AlCTiW (P-3m1, no. 164) by LDA => a 2.990 angstrom, length of lattice vector c 13.46 angstrom, D_calc 8.628 g/cm3, average nearest-neighbor distance ⟨dNN⟩ 2.255 angstrom
Ga2NP (P3m1, no. 156) by PET-OMat-S (machine-learned potential) => V/N 16.1 A^3/atom
O4TiV (Pc, no. 7), +1.5% uniaxial strain along [001] by PBE => theoretical band gap 0.00 eV
NbCu (P-6m2) by PBEsol => N(E) within ~0.2 eV of EF 0.784 states/eV per atom, average vF 5.116 10⁵ m/s
beta-Sn (I41/amd) by GFN1-xTB (tight binding) => V/N 22.2 A^3/atom; vs measured: volume = 27.05 Å³/atom (diffraction)
rorisite (CaClF) (P4/nmm, no. 129), at 10 GPa by PBEsol (remark: without LO-TO splitting) => highest-frequency Γ mode without LO–TO splitting 393 cm⁻¹
AlGa3N4 (P-43m, no. 215) by LDA => theoretical smallest valence-to-conduction band gap at the same k-point 2.370 eV; vs measured: AlGa3N4 (alloy, P63mc): band gap = 3.95 eV (film, 106 nm, 300 K, spectroscopic ellipsometry)
MoSe4W, two-dimensional crystal, +2% biaxial strain in its plane by r²SCAN => conduction-band effective mass 0.37 mₑ
GeMnPt (P42/mmc, no. 131) by MACE-MPA-0 (machine-learned potential) => lowest optical phonon frequency at Γ (imaginary shown as negative) 75.31 cm⁻¹
ZnTe (F-43m), +2% biaxial strain in the (001) plane by PBEsol => strain energy 3.571 meV per atom, direction-averaged in-plane stress σip (positive for tension) 1.141 GPa
Sc3PbC (Pm-3m), -0.75% biaxial strain in the (001) plane by optB88-vdW => N(E) within ~0.2 eV of EF 0.524 states/eV per atom
GeHfO6Si (P2, no. 3) by SCAN => theoretical smallest valence-to-conduction band gap at the same k-point 4.950 eV